DFT results

When wurtzite SZn (space group P6₃mc) is calculated with r²SCAN, the modulus of rigidity (Hill average) is 36.02 GPa, the Hill-averaged Young's modulus is 93.92 GPa, the c11 is 130.3 GPa, the c12 is 60.00 GPa and the c13 is 45.33 GPa. As measured, it has a shear modulus of 33.3 GPa (single crystal), a Young's modulus of 87.3 GPa (single crystal), a C11 of 122 GPa (single crystal, ultrasonic), a C12 of 60 GPa (wurtzite (2H), single crystal, 298 K) and a C13 of 46 GPa (single crystal, ultrasonic). We ran GFN1-xTB (tight binding) on 4H-Ge (space group P63/mmc) and found that its modulus of rigidity (Hill average) is 31.53 GPa, its Hill-averaged Young's modulus is 82.23 GPa, its c11 is 115.1 GPa, its c12 is 52.42 GPa, its c13 is 42.05 GPa and its c33 is 126.8 GPa. In experiments on Ge (Fd-3m), the shear modulus is 55 GPa (polycrystal, 298 K) and the Young's modulus is 130 GPa. When CdSnO2 (space group I4mm) is calculated with PBE+D3(BJ), the modulus of rigidity (Hill average) is 17.79 GPa, the Hill-averaged Young's modulus is 49.72 GPa, the c11 is 91.62 GPa, the c12 is 89.68 GPa and the c13 is 51.32 GPa. We ran PET-OMAD-S (machine-learned potential) on AsBrPb₄Te₂ (space group P1) (P1 ordering) and found that its modulus of rigidity (Hill average) is 17.41 GPa, its Hill-averaged Young's modulus is 45.08 GPa, its frequency of the highest optical mode at Γ in the computed cell is 135.5 1/cm and its relative energy vs. C2/m ordering is -1.682 meV per atom. When AlW₂Zn (space group P4/mmm) is calculated with SevenNet-l3i5 (machine-learned potential), the modulus of rigidity (Hill average) is 42.73 GPa, the Hill-averaged Young's modulus is 119.9 GPa, the c11 is 325.2 GPa, the c12 is 165.3 GPa, the c13 is 166.1 GPa and the c33 is 231.8 GPa. When TaWMoNi (space group F-43m) is calculated with EAM (force field), the modulus of rigidity (Hill average) is 84.04 GPa, the Hill-averaged Young's modulus is 223.3 GPa, the c11 is 298.9 GPa, the c12 is 175.8 GPa, the c44 is 103.5 GPa and the Poisson's ratio (Voigt–Reuss–Hill average) is 0.328. When anti-Ruddlesden–Popper As₂Ca₄O (space group I4/mmm) is calculated with DFT-LDA, the modulus of rigidity (Hill average) is 47.56 GPa, the Hill-averaged Young's modulus is 114.8 GPa, the c11 is 147.7 GPa, the c12 is 22.58 GPa and the c13 is 30.48 GPa. When Cu2InAlO4 (space group P-3m1) is calculated with MACE-MPA-0 (machine-learned potential), the modulus of rigidity (Hill average) is 42.75 GPa, the Hill-averaged Young's modulus is 115.6 GPa, the c11 is 172.8 GPa, the c12 is 81.47 GPa, the c13 is 87.86 GPa and the c33 is 378.2 GPa. When Ca₃Cu₂O₆Zn (space group P2/m) is calculated with SevenNet-0 (machine-learned potential), the modulus of rigidity (Hill average) is 55.58 GPa and the Hill-averaged Young's modulus is 143.4 GPa. When As₂In₇P₅ (space group Imm2) (Imm2-type order, 29% pairs of dissimilar atoms) is calculated with GFN1-xTB (tight binding), the modulus of rigidity (Hill average) is 21.92 GPa and the Hill-averaged Young's modulus is 58.93 GPa. When CdGeMgO₆Pb (space group R3) is calculated with PET-OMat-S (machine-learned potential), the modulus of rigidity (Hill average) is 62.08 GPa, the Hill-averaged Young's modulus is 161.6 GPa, the c11 is 248.2 GPa, the c12 is 108.3 GPa, the c13 is 80.75 GPa and the c33 is 200.1 GPa. When PtS₂ (space group P3̄m1) is calculated with PBE+D3(BJ), the modulus of rigidity (Hill average) is 50.37 GPa, the Hill-averaged Young's modulus is 119.5 GPa, the c11 is 230.5 GPa, the c12 is 64.86 GPa, the c13 is 32.99 GPa and the c33 is 42.51 GPa. We ran DFT-LDA on C₂CrTi (space group P4/mmm) (remark: not the ground state; doubtful) and found that its modulus of rigidity (Hill average) is 203.9 GPa, its Hill-averaged Young's modulus is 504.5 GPa, its c11 is 561.7 GPa, its c12 is 248.4 GPa, its c13 is 146.7 GPa and its c33 is 671.5 GPa. We ran MACE-MPA-0 (machine-learned potential) on TiAlCo4 (space group F-43m) and found that its modulus of rigidity (Hill average) is 71.97 GPa, its Hill-averaged Young's modulus is 192.1 GPa, its c11 is 268.8 GPa, its c12 is 155.6 GPa and its c44 is 84.51 GPa. When ordered Zr₀.₅Hf₀.₅N (space group P6̄m2) is calculated with PET-OMat-S (machine-learned potential), the modulus of rigidity (Hill average) is 140.5 GPa, the Hill-averaged Young's modulus is 352.1 GPa, the c11 is 451.0 GPa, the c12 is 143.8 GPa, the c13 is 116.7 GPa and the c33 is 479.0 GPa. When La₂O₇Si₂ (space group P2₁/m) is calculated with MACE-MPA-0+D3(BJ) (machine-learned potential), the modulus of rigidity (Hill average) is 42.19 GPa, the Hill-averaged Young's modulus is 110.2 GPa, the Poisson's ratio (Voigt–Reuss–Hill average) is 0.306, the polycrystalline P-wave velocity is 5.748 km/s, the aggregate shear-wave velocity V_S is 3.041 km/s and the elastic-constant Debye temperature T_D is 412.6 K. When P₂Pt (space group Pa3̄) (using the PtAs₂ cell parameters) is calculated with r²SCAN, the modulus of rigidity (Hill average) is 93.36 GPa, the Hill-averaged Young's modulus is 203.7 GPa, the c11 is 240.1 GPa, the c12 is 4.42 GPa and the c44 is 79.86 GPa. When AlO₃Y (space group P3m1) is calculated with SevenNet-l3i5 (machine-learned potential), the modulus of rigidity (Hill average) is 40.51 GPa, the Hill-averaged Young's modulus is 104.7 GPa, the c11 is 248.1 GPa, the c12 is 114.1 GPa, the c13 is 49.58 GPa and the c33 is 59.19 GPa. When PdRuSi₂ (space group Pmn2₁) is calculated with MACE-MPA-0 (machine-learned potential), the modulus of rigidity (Hill average) is 83.29 GPa and the Hill-averaged Young's modulus is 215.3 GPa. We ran MACE-MPA-0 (machine-learned potential) on BaPbSn2O6 (space group P4/mmm) and found that its modulus of rigidity (Hill average) is 79.00 GPa, its Hill-averaged Young's modulus is 198.8 GPa, its c11 is 241.8 GPa, its c12 is 85.85 GPa, its c13 is 82.47 GPa and its c33 is 248.3 GPa. We ran MACE-MPA-0 (machine-learned potential) on Al₂GaNP₂ (space group P3m1) and found that its modulus of rigidity (Hill average) is 45.55 GPa, its Hill-averaged Young's modulus is 118.8 GPa, its c11 is 151.5 GPa, its c12 is 64.31 GPa, its c13 is 66.51 GPa and its c33 is 227.4 GPa. When Co₂GeNi₂Si₃ (space group Pm) is calculated with SevenNet-0 (machine-learned potential), the modulus of rigidity (Hill average) is 44.21 GPa, the Hill-averaged Young's modulus is 122.2 GPa, the Poisson's ratio (Voigt–Reuss–Hill average) is 0.383, the polycrystalline P-wave velocity is 5.920 km/s, the aggregate shear-wave velocity V_S is 2.583 km/s and the elastic-constant Debye temperature T_D is 376.4 K. When Fe₅Ni (space group Cmmm) is calculated with EAM (force field), the modulus of rigidity (Hill average) is 76.62 GPa and the Hill-averaged Young's modulus is 203.1 GPa. We ran PET-MAD-S 1.6+D3(BJ) (machine-learned potential) on BiSbSe₃ (space group Cm) and found that its modulus of rigidity (Hill average) is 20.27 GPa, its Hill-averaged Young's modulus is 51.17 GPa and its Poisson's ratio (Voigt–Reuss–Hill average) is 0.262.